When HfCo₂Al₅ intermetallic in #139 is calculated with r2SCAN, the V/N is 14 Å³/atom. We ran r2SCAN+rVV10 on UHSeS in #160 and found that its V/N is 20 Å³/atom. When La4Pd2Ga5 in P2/m is calculated with r2SCAN, the V/N is 24 Å³/atom. We ran r2SCAN on PdPaPN in #129 and found that its V/N is 16 Å³/atom. When U2Pd2Sn in P4/mbm is calculated with r2SCAN, the V/N is 23 Å³/atom. We ran r2SCAN on Ca2MnIr4Si3 in P-4m2 and found that its V/N is 17 Å³/atom. We ran r2SCAN on CrPd6Ag in P4/mmm and found that its V/N is 15 Å³/atom. We ran r2SCAN on KBa2PaO5 in Immm and found that its V/N is 20 Å³/atom. When AuCs₂IF₈ in #71 is calculated with r2SCAN, the V/N is 20 Å³/atom. When Au₄Ba₂Ge₃Sb in #115 is calculated with r2SCAN, the V/N is 24 Å³/atom. We ran r2SCAN+U+rVV10 on the potassium manganese bromide KMnBr₄ in #2 and found that its V/N is 30 Å³/atom. We ran r2SCAN on LaK₃Te₂O₉ in #194 and found that its V/N is 16 Å³/atom. As measured, it has a volume of 15.92 Å³/atom (153 K, diffraction). When Mg3Pt4Sn in I4/mmm is calculated with r2SCAN, the V/N is 16 Å³/atom. We ran r2SCAN+rVV10 on PtRb₂I₂Br₄ in #139 and found that its V/N is 34 Å³/atom. When the lead magnesium cadmium chloride PbMgCdCl₆ in #163 is calculated with r2SCAN+rVV10, the V/N is 26 Å³/atom. We ran r2SCAN on Ba3EuIr2O9 in C2/c and found that its V/N is 15 Å³/atom. When ScHfRh₂ intermetallic in #123 is calculated with r2SCAN, the V/N is 17 Å³/atom. When the sodium yttrium rhenium nitride Na₂YReN₄ in #24 is calculated with r2SCAN, the V/N is 14 Å³/atom. When MgAu₇ intermetallic in #139 is calculated with r2SCAN, the V/N is 17 Å³/atom. We ran r2SCAN+rVV10 on the cesium thorium selenide Cs₂Th₂Se₅ in #64 and found that its V/N is 32 Å³/atom. We ran r2SCAN on Ba3Zn3(TeO6)(PO4)2 in P321 and found that its V/N is 14 Å³/atom. In the lab, it shows a volume of 14.28 Å³/atom (293 K, diffraction). We ran r2SCAN on HfP2O7 in P21/c and found that its V/N is 15 Å³/atom. When the potassium copper titanium chloride KCu₂TiCl₈ in #2 is calculated with r2SCAN+U+rVV10, the V/N is 25 Å³/atom. When the terbium rhodium antimonide TbRhSb in #62 is calculated with r2SCAN, the V/N is 21 Å³/atom.